Computed values

Task: estimate the BEEF-vdW result for CuTl5 (P4/mmm).
Answer: DOS within ~0.2 eV of EF 0.617 states/eV per atom

Q: What does DD-r2SCANH give for C4H12F4O2Se2Sn2 (P-1)?
A: The theoretical band gap Eg is 6.46 eV.

Q: What does HSE give for wolframite InTaO4 ((010) plane strained biaxially by +2%)?
A: The theoretical band gap Eg is 5.09 eV.

Task: estimate the GGA-PBEsol result for PbGeAs2O8 (C2/m) (remark: doubtful).
Answer: hole effective mass (harmonic mean over directions) 1.767 m0

Q: What does HSEsol give for BaSrCd2 (R3m) (in the unit cell of BaSrZn2)?
A: The DOS within ~0.2 eV of EF is 0.867 states/eV per atom and the Fermi velocity averaged over the Fermi surface is 3.422 10⁵ m/s.

Q: What does HSE give for PbB2ZrO6 (R-3) (at a pressure of 8 GPa)?
A: The cell length a is 5.031 Å, the lattice constant c is 15.94 Å, the crystallographic density Dx is 5.931 g cm⁻³, the nearest-neighbor distance averaged over all atoms is 1.551 Å, the shortest Pb–neighbor distance in the first coordination shell is 2.536 Å and the maximum first-shell Pb–neighbour separation r_max is 2.536 Å.

Q: What does SevenNet-l3i5 (machine-learned potential) give for Si3C2Ge (Cm)?
A: The incompressibility is 113 GPa.

Q: What does GGA-PBEsol give for L12 CoPt3 ((110) plane strained biaxially by -1%)?
A: The magnetic moment is 0.73 μB/atom.
Experimentally, unstrained Co0.25Pt0.75 (Pm-3m) has a saturation moment per atom of 0.7 μB.

Q: What does LDA give for Nb4Ru5Ag (C2/m)?
A: The theoretical band gap Eg is 0.00 eV.

Task: estimate the GFN1-xTB (tight binding) result for Pb7SSe4Te2 (R-3m) (+1.6% [11-20] uniaxial strain).
Answer: volume per atom 26.7 Å3/atom

Task: estimate the HSEsol result for C6H3Cl3 (C2/c) (at a pressure of 2 GPa).
Answer: theoretical direct gap Eg,dir 4.373 eV and hole effective mass (harmonic mean over directions) 1.514 m0

Task: estimate the PET-OMat-S (machine-learned potential) result for Fe2AgSe2 (I4/mmm).
Answer: formation energy 0.01 eV/atom

Q: What does HSE06+BSE give for SO3 (P21/c)?
A: The Eb (lowest direct exciton) is 2.233 eV, the energy of the lowest optically active exciton is 5.807 eV, the E_onset (α = 10 μm⁻¹) is 5.663 eV, the optical reflectance for 589 nm light is 6.724 % and the refractive index at 589 nm is 1.700.

Task: estimate the LDA result for Ag9Cu (P4/m) ((100) plane strained biaxially by +3%).
Answer: theoretical band gap Eg 0.00 eV

Q: What does SevenNet-l3i5 (machine-learned potential) give for V2PdSi2 (P4/mbm)?
A: The volume per atom is 13.6 Å3/atom.

Q: What does r2SCAN+rVV10 give for SnBr2 (Pnma) (-1.5% uniaxial strain along [001])?
A: The cell length a is 8.650 Å, the b is 4.192 Å, the lattice constant c is 10.29 Å, the crystallographic density Dx is 4.957 g cm⁻³, the nearest-neighbor distance averaged over all atoms is 2.816 Å and the shortest Sn–neighbor distance in the first coordination shell is 2.787 Å.
In experiments on SnBr2 (Pnma), a = 8.394, b = 4.237, c = 10.525 Å (X-ray powder diffraction, on the paper's own axes). In experiments on unstrained SnBr2 (Pnma), the density is 4.923 g/cm³.

Q: What does PET-MAD-S 1.6 (machine-learned potential) give for Ag3AsO4 (P-43n) (at a pressure of 8 GPa)?
A: The volume per atom is 13.4 Å3/atom.
In the lab, Ag3AsO4 (P-43n) at ambient pressure shows a volume of 14.31 Å³/atom (diffraction).

Q: What does GGA-PBEsol give for Rb2KCrI6 (P-3m1)?
A: The formation energy is -1.20 eV/atom.

Task: estimate the r²SCAN result for Ba2SrWSe6 (C2/m) (remark: doubtful: the gap is so narrow that the bands may be inverted).
Answer: hole effective mass (harmonic mean over directions) 0.326 m0

Q: What does HSE06+D3 give for C12H12S4 (C2/m) (at a pressure of 4.5 GPa)?
A: The theoretical direct gap Eg,dir is 2.744 eV.

Q: What does LDA give for Mn3Pt (P-4m2) (+4.5% biaxial strain in the (100) plane)?
A: The DOS within ~0.4 eV of EF is 1.151 states/eV per atom and the maximum site-projected spin moment is 2.539 μ_B.
Experimentally, unstrained Mn3Pt (phase not stated) has an ordered moment of 3 μB (for Mn, triangular structure, neutron diffraction).

Q: What does PET-OMat-S (machine-learned potential) give for TiRuRhTl (F-43m)?
A: The lowest optical phonon frequency at Γ (imaginary shown as negative) is 168.7 cm-1.

Q: What does SevenNet-0 (machine-learned potential) give for Zr2FeSi3 (P63/mmc)?
A: The volume per atom is 14.6 Å3/atom.

Task: estimate the HSE03 result for TiCu2Al (P63/mmc).
Answer: theoretical band gap Eg 0.00 eV